First-principles data

r²SCAN run on CoAl5 [R-3c] finished: N(E) within ~0.4 eV of E_F = 0.520 states/eV per atom
GGA-PBEsol run on TaNbMo2Al12 [Pmmm] finished: N(E) within ~0.4 eV of E_F = 0.406 states/eV per atom
GGA-PBE run on Co2Ni3Si10 [I4/mmm], -3% (001) biaxial strain finished: N(E) within ~0.4 eV of E_F = 0.206 states/eV per atom
GGA-PBE run on FePtNi6 [Cmcm], -0.75% biaxial strain in the (010) plane finished: N(E) within ~0.4 eV of E_F = 1.118 states/eV per atom, spin polarisation near the Fermi level = -55.99 %, largest single-site spin moment (m_max) = 2.844 μ_B
GGA-PBE run on RbTe2O6 [Fd-3m], on the lattice of CsTe2O6 finished: N(E) within ~0.4 eV of E_F = 0.074 states/eV per atom
optB88-vdW run on Hf2CN [C2/m], C2/m site ordering finished: N(E) within ~0.4 eV of E_F = 0.300 states/eV per atom
GGA-PBEsol run on TiNb5W2C4 [Pm], [001] axis strained uniaxially by -0.8% finished: N(E) within ~0.4 eV of E_F = 0.428 states/eV per atom, strain energy = 1.046 meV per atom, uniaxial stress (+ tensile, − compressive) = -2.739 GPa
GGA-PBEsol run on Au3CuSn4 [Pmma], [001] axis strained uniaxially by +3% finished: N(E) within ~0.4 eV of E_F = 0.368 states/eV per atom
r²SCAN run on LaIr3 [R-3m], [1-100] axis strained uniaxially by +3% (remark: doubtful: the cells may differ in a second way, such as a distortion that only some of them made, so their differences needn't come from the stated change) finished: N(E) within ~0.4 eV of E_F = 0.826 states/eV per atom, strain energy = 6.389 meV per atom, uniaxial stress (+ tensile, − compressive) = 4.813 GPa
LAK run on WMo2N3 [P-3m1], +1.6% (0001) biaxial strain, out-of-plane dimension fixed finished: N(E) within ~0.4 eV of E_F = 0.459 states/eV per atom
GGA-PBE run on Fe13Sn3 [Pm-3m], same cell size and shape as Fe13Ge3 finished: N(E) within ~0.4 eV of E_F = 0.895 states/eV per atom, spin polarisation near the Fermi level = -2.09 %, largest single-site spin moment (m_max) = 2.472 μ_B
GGA-PBEsol run on PdAu2In3 [Cmmm], -3% biaxial strain in the (100) plane finished: N(E) within ~0.4 eV of E_F = 0.370 states/eV per atom, average in-plane stress (tensile positive) = -3.798 GPa
GGA-PBE run on infinite-layer SrFeO2, ferromagnetic order finished: N(E) within ~0.4 eV of E_F = 0.479 states/eV per atom, spin polarisation near the Fermi level = -67.35 %, largest single-site spin moment (m_max) = 2.958 μ_B; vs measured: SrFeO2 (P4/mmm): ordered moment = 3.6 μB (for Fe, at 10 K, by neutron diffraction, on a powder)
GGA-PBEsol run on Hf2Zr5CN6 [Cm] finished: N(E) within ~0.4 eV of E_F = 0.293 states/eV per atom
GFN1-xTB (tight binding) run on Ge3Si5C4 [Pm], at 5 GPa finished: N(E) within ~0.4 eV of E_F = 0.183 states/eV per atom
r2SCAN+rVV10 run on Mo4Se3Te5 [Pm] (remark: doubtful: the average over energy may be far from the value at the Fermi level itself, and can even change the other way) finished: N(E) within ~0.4 eV of E_F = 0.285 states/eV per atom